Simulation summary

LiCdAuSn (F-43m) was studied in r²SCAN, where its formation energy equals -0.25 eV/atom.

Within PBEsol, Mg₄PbP₂Bi₂ (No. 123) is found to have a volume of 27.2 Å³/atom.

geikielite (TiMgO₃) (No. 148) was studied in LDA (remark: doubtful), where its electron effective mass equals 3.44 m_e.

cubic SrTiO3 (Pm-3m) (+1.6% biaxial strain in the (001) plane) was studied in PBEsol, where its energy relative to the unstrained cell equals 6.822 meV/atom and its mean in-plane stress, positive in tension equals 5.814 GPa.

Within PET-OMAD-S (machine-learned potential), Zn₃MgS₃Se (No. 160) (uniaxial [11̄00] strain of +0.5%) is found to have a volume of 20.8 Å³/atom.

Within PBE, BiTlCs₂Br₆ (No. 225) (-0.8% biaxial strain parallel to (001)) is found to have a volume of 43.6 Å³/atom.

Al₃Cu₃Ni (No. 8) (-2.25% strain along the [010] axis, no transverse cell relaxation) was studied in PBEsol, where its mean distance to the nearest neighbour equals 2.460 Å, its shortest distance from Ni to its first shell of neighbours equals 2.443 Å and its longest distance from Ni to its first shell of neighbours equals 3.029 Å.

Within PBE, AlIn₅Pt₃ (No. 156) (remark: doubtful: it includes the strain energy of another functional's geometry) is found to have a formation energy of -0.44 eV/atom.

Within PET-OMat-S (machine-learned potential), MoWO₆ (No. 225) is found to have a lowest optical phonon at the zone centre (negative if imaginary) of -183.7 cm⁻¹.

PbAl2ZrO6 (I-42m) was studied in SevenNet-0 (machine-learned potential), where its volume equals 10.6 Å³/atom.

Within PBEsol, ZrNbN₂ (No. 187) (remark: doubtful) is found to have a mean Fermi velocity of 4.325 10⁵ m/s.

GaAuTe₂ (No. 160) was studied in r²SCAN (remark: doubtful: it includes the strain energy of another functional's geometry), where its formation energy equals -0.21 eV/atom.

Li2O (Pn-3m) was studied in SevenNet-l3i5 (machine-learned potential), where its volume equals 12.4 Å³/atom. Experimentally, Li2O (Fm-3m) has a volume of 8.19 Å³/atom (diffraction).

SiGe (No. 15) (at a pressure of 1.5 GPa) was studied in PBEsol, where its volume equals 21.1 Å³/atom.

CrMn₂Sr₅O₁₀ (No. 139) was studied in PBE+U, where its largest spin moment on one atom equals 3.580 μB.

K₂Br₃ (No. 167) (at a pressure of 2 GPa) was studied in PBEsol, where its calculated band gap equals 0.00 eV.

Within mBJ, CdMg₃Ge₂Si₂N₈ (No. 1) is found to have a calculated band gap of 3.57 eV.

TiMoSi (P3m1) was studied in PBEsol, where its density equals 6.123 g/cm³, its mean distance to the nearest neighbour equals 2.533 Å, its lattice constant a equals 3.095 Å, its lattice constant c equals 5.618 Å and its mean distance from the Si site to its 6 nearest neighbours equals 2.555 Å.

SiGeC₁₄ (No. 44) (under biaxial strain of +1.5% in the (100) plane, other dimensions fixed) was studied in PBE (remark: doubtful), where its energy relative to the unstrained cell equals 7.987 meV/atom.

Within LAK, In₃AlO₆ (No. 148) (remark: doubtful: it includes the strain energy of another functional's geometry) is found to have a formation energy of -2.25 eV/atom.

TiO₂ (No. 137) was studied in BLYP, where its lowest optical phonon at the zone centre (negative if imaginary) equals 51.90 cm⁻¹.

Sn₄S₅Se₃ (No. 8) (-4.5% biaxial strain parallel to (100)) was studied in LDA, where its energy relative to the unstrained cell equals 26.70 meV/atom and its mean in-plane stress, positive in tension equals -4.457 GPa.

Within rVV10, Ta₂Si₄C₅ (No. 166) (at a pressure of 4.5 GPa) is found to have a volume of 11.3 Å³/atom.

K2TiWO6 (P4/mmm) was studied in LDA (remark: doubtful: it includes the strain energy of another functional's geometry), where its formation energy equals -2.73 eV/atom.